First-principles data

With PET-MAD-S 1.6 (machine-learned potential), we obtain for AlN (F-43m) a volume of 10 Å³/atom. Experimentally, AlN (P63mc) has a volume of 10.43 Å³/atom (diffraction).